DFT results

| Compound | Symmetry | System | Theory | Remark | Result | measured |
|---|---|---|---|---|---|---|
| ordered Sb₈Te₂.₅Se₀.₅ | No. 10 | - | rev-vdW-DF2 | - | energy of mixing from Sb8Te3 and Sb8Se3 in the R-3m structure -0.512 meV/atom | - |
| CoHfRuSc | No. 99 | (110) face, t_film = 8.9 Å | r2SCAN meta-GGA | - | calculated band gap 0.00 eV | - |
| BiTaO4 | P-1 | Pt substituting for Bi (site 2 of 2), 1 in 4 | PBEsol+SOC | doubtful: the moment doesn't fit the electron count, so bands are partly filled on this k-mesh | net spin moment of the cell 0.565 μB; largest spin moment on one atom 0.267 μB; largest orbital moment on one atom, in size 0.221 μB | - |
| WMoGe2Si2 | P4/mmm | (110) surface, 6.9 Å film | r²SCAN+SOC | - | density of states within about 0.2 eV of the Fermi level 0.692 states/eV per atom | - |
| CuGeO3 | C2/m | sheet, 2 layers | r2SCAN meta-GGA | not the ground state | calculated band gap 1.21 eV | bulk CuGeO3 (Pmma): optical gap = 3.5 eV (roughly, at an unstated temperature, from the absorption edge) |
| BiInO₃ | No. 33 | (010) face, t_film = 11.3 Å | HSEsol | - | electron affinity 2.71 eV | - |
| NbO₈ScTaY | No. 3 | - | DFT (PBEsol) | - | mean distance from Sc to its 6 nearest neighbours 2.143 Å; mean distance from Y to its 6 nearest neighbours 2.252 Å | - |
| FeMn₃Si₄Y₂ | No. 115 | - | HSE06 hybrid DFT | - | density of states within about 0.4 eV of the Fermi level 0.292 states/eV per atom; spin polarisation near the Fermi level -28.27 %; largest spin moment on one atom 4.057 μB | - |
| CuHfInO₄ | No. 26 | V_O⁰ center (next to 2 Cu and 1 Hf), supercell size: 28 atoms | r2SCAN meta-GGA | - | density of states within about 0.4 eV of the Fermi level 0.182 states/eV per atom | - |
| LiO₆RuSr₂ | No. 87 | - | DFT (PBEsol) | doubtful | elastic constant C44 27.81 GPa; Poisson's ratio (Hill average) 0.332; longitudinal speed of sound in a polycrystal 5.210 km/s; transverse speed of sound in a polycrystal 2.616 km/s; elastic Debye temperature 385.0 K | - |
| Nb₂O₈TaV | No. 44 | - | r2SCAN meta-GGA | not the ground state | lattice constant a 6.708 Å; lattice constant b 6.761 Å; lattice constant c 6.112 Å; density 6.538 g/cm³; mean distance to the nearest neighbour 1.996 Å; shortest distance between two atoms 1.959 Å | - |
| Ga₂La₅ | No. 15 | (001) face, t_film = 13.0 Å | DFT (PBEsol) | - | surface energy 1.02 J/m2 | - |
| AgNiO₄Pt | No. 74 | V_O⁰ center (next to 1 Ag, 1 Ni and 2 Pt), supercell size: 28 atoms | BEEF-vdW | - | density of states within about 0.4 eV of the Fermi level 0.270 states/eV per atom; spin polarisation near the Fermi level 47.93 %; net spin moment of the cell 4.005 μB; largest spin moment on one atom 0.877 μB | - |
| ordered SrPb₂O₂Br₀.₅Cl₁.₅ | No. 1 | - | DFT-LDA | - | volume 22.7 Å³/atom | - |
| Ag₂AsMn₂S₆ | No. 12 | (110) face, t_film = 5.1 Å | r2SCAN meta-GGA | not the ground state | net moment 0.64 μB/atom | - |
| Au₂CoCuSn₄ | No. 156 | (112̄0) face, t_film = 10.3 Å | MS1 | - | density of states within about 0.2 eV of the Fermi level 0.598 states/eV per atom | - |
| ordered InP₀.₈₇₅As₀.₁₂₅ | No. 47 | V_In⁰ center (site 3 of 4), supercell size: 32 atoms | DFT (PBEsol) | - | density of states within about 0.4 eV of the Fermi level 0.520 states/eV per atom | - |
| ordered Sn₀.₂₅Ge₀.₇₅O₂ | No. 5 | Sb_Ge center (site 2 of 2), site fraction 1/6 | DFT (PBEsol) | - | net spin moment of the cell 1 μB; largest spin moment on one atom 0.217 μB | - |
| AsPdY | No. 129 | P_As center, site fraction 1/8 | rev-vdW-DF2 | - | density of states within about 0.4 eV of the Fermi level 0.154 states/eV per atom | - |
| perovskite LaNiO₃ | No. 167 | vanadium atom occupying a Ni lattice site, x_V = 12.5% | r²SCAN+rVV10 | doubtful | density of states within about 0.4 eV of the Fermi level 0.108 states/eV per atom | - |
| AlCuNiZr | No. 187 | Hf_Zr center (8-fold site), site fraction 1/8 | r2SCAN meta-GGA | - | lattice constant a 4.140 Å; lattice constant c 7.993 Å; mean distance from the doped site to its 8 nearest neighbours 2.692 Å; change in volume per atom -0.242 % | - |
| In2TiO5 | Cmcm | S substituting for O (2-fold site), 1 in 30 | r2SCAN meta-GGA | - | lattice constant a 3.985 Å; lattice constant b 10.57 Å; lattice constant c 10.36 Å; mean distance from the doped site to its 2 nearest neighbours 2.399 Å; change in volume per atom 2.228 % | - |
| ordered Mg₀.₄Hg₀.₂Zn₀.₄Se | No. 119 | (100) face, t_film = 8.3 Å | HSEsol | - | calculated smallest direct gap 2.208 eV | - |
| FeScSi | No. 139 | (100) face, t_film = 3.8 Å | DFT (PBEsol) | - | mean distance to the nearest neighbour 2.386 Å; distance between the film's outermost nuclei 2.611 Å; shortest distance between two atoms 2.340 Å | - |